Simulation summary

[LAK] orthorhombic Cs2Pb2Br3I3 in Cmmm: calculated band gap = 1.92 eV [experiment: Cs2Pb2Br3I3 (alloy, Pnma): band gap = 2.17 eV (film, 295 K, optical absorption)]
[MACE-MPA-0 (machine-learned potential)] trigonal ordered Mg0.375Cd0.625O in P3m1 (remark: without LO-TO splitting): ω_max(Γ) = 558 cm-1
[PBE] T1-phase sodium niobate in Cmcm (remark: doubtful: it includes the strain energy of another functional's geometry): energy relative to the Pm-3m phase = -13.08 meV/atom
[MACE-MPA-0 (machine-learned potential)] In4AlP4As in Imm2: incompressibility = 70 GPa
[PBE] Al3O4 in Imma, at 3 GPa: volume per atom = 9.7 Å3/atom
[r²SCAN] tetragonal tantalum pentoxide in I4/mmm: calculated minimum direct band gap = 2.113 eV [experiment: Ta2O5 (Amm2): band gap = 4.0 eV (powder, diffuse reflectance)]
[MACE-MPA-0+D3(BJ) (machine-learned potential)] HgSO4 in F-43m: volume per atom = 26.0 Å3/atom [experiment: HgSO4 (Pmn21): volume = 12.65 Å³/atom (diffraction)]
[r2SCAN+rVV10] MoSi2-type Zr2Pd: incompressibility = 134 GPa
[PBE+U] trigonal AgNiVF6 in P321: volume per atom = 13.0 Å3/atom
[PBEsol] orthorhombic ordered Ge0.5Si0.5O2 in Cmmm, pressurized to 6 GPa: longest Si–X distance (X = first-shell neighbor) = 1.791 Å, volume change = -2.178 %
[MACE-MPA-0 (machine-learned potential)] SrCo2As2 in I4/mmm: volume per atom = 18.4 Å3/atom
[r2SCAN+rVV10] rhombohedral yttrium indium oxide in R32: electron effective mass m* = 0.34 m0
[r²SCAN] monoclinic InGaAl2As2Sb2 in Pm, +2.4% (001) biaxial strain, out-of-plane dimension fixed: calculated band gap = 0.00 eV
[GFN1-xTB (tight binding)] hexagonal molybdenum sulfide selenide in P-6m2, +1.5% equibiaxial strain in (0001) (remark: doubtful: it relaxed to a cell whose proportions differ from the given one's by over 8%): hole effective mass (harmonic mean over directions) = 1.182 m0, ΔE vs. the undeformed cell = 4.445 meV/atom, mean in-plane normal stress in the tension-positive convention = 2.427 GPa
[PBE] rhombohedral Pb4SnSe5 in R-3m (remark: doubtful: the gap is so narrow that the bands may be inverted): hole effective mass (harmonic mean over directions) = 0.103 m0
[PBE] monoclinic In2AlPAs2 in Cm, pressurized to 4 GPa: hole effective mass (harmonic mean over directions) = 0.141 m0